Simulation summary

At the PET-OMat-S (machine-learned potential) level, In₅Ga₂N₇ (I4̄m2) shows a formation energy of -0.08 eV/atom.
According to GW (G0W0@r²SCAN), Hg₃Te₂Cl₂ (I2₁3) has a theoretical widest gap near the Fermi level of 3.131 eV and a theoretical gap between filled and empty levels of 3.131 eV. When it is measured, the band gap is 2.63 eV (295 K, absorption edge).
According to r2SCAN, the (100) facet of ordered PbSe₀.₄Te₀.₆ (I4/mmm) (8.9 Å film) has a surface energy of 0.25 J/m2.
At the HISS level, neutral zirconium on the hafnium site (site 2 of 2) in Hf₄ZrTiN₆ (P3) (36-atom cell) shows a density of states within about 0.4 eV of the Fermi level of 0.207 states/eV per atom.
At the HSE06 level, the (110) surface of VWGeSi3 (P4mm) (11.3 Å film) shows a theoretical band gap of 0.00 eV.
At the HSE06 level, a (112̄0) thin film of HgAsP (about 9 Å thick (on the ordered crystal's own axes)) shows a theoretical smallest direct gap of 0.523 eV.
According to PBEsol, iodine replacing bromine in a sheet of NbS₂Br₂ (1 in 12) has an electron affinity of 3.99 eV.
At the HSE06 level, selenium replacing nitrogen (next to 2 Nb and 4 Zr) in Zr₂TiNb₂N₅ (I4mm) (1 in 25) (remark: doubtful: it includes the strain energy of another functional's geometry) shows a substitution energy of 5.13 eV.
At the HSE06 level, the (001) facet of Ba₂NbN₃ (C2/c) (19.7 Å film) shows an ionization potential of 4.12 eV.
At the MACE-MPA-0 (machine-learned potential) level, Ga₆N₃P₂As (C222) shows a formation energy of -0.23 eV/atom.
According to HSE06+D3(BJ), a neutral Se vacancy (site 4 of 7) in HfSn3SSe7 (P3m1) (36-atom cell) has a theoretical widest gap near the Fermi level of 1.000 eV and a theoretical gap between filled and empty levels of 1.000 eV.
At the r²SCAN+SOC level, the (112̄0) facet of MgScPd₄Sn₂ (R3̄m) (9.1 Å film) shows a work function of 4.10 eV.
At the HSE06 level, the (100) facet of ZrNbGa (I4/mmm) (3.8 Å film) shows a theoretical band gap of 0.00 eV.
According to revPBE0, RbK₂TeH (P4/mmm) has a theoretical widest gap near the Fermi level of 4.104 eV and a theoretical gap between filled and empty levels of 4.104 eV.
According to BEEF-vdW, the neutral strontium vacancy (site 2 of 2) in Sr₂IrNi (R3m) (28-atom cell, from the pure elements) (remark: doubtful: it includes the strain energy of another functional's geometry) has a formation energy of 2.60 eV.
According to HSE06, tin replacing titanium in ilmenite-type MgTiO₃ (1 in 8) has a substitution energy of 5.18 eV.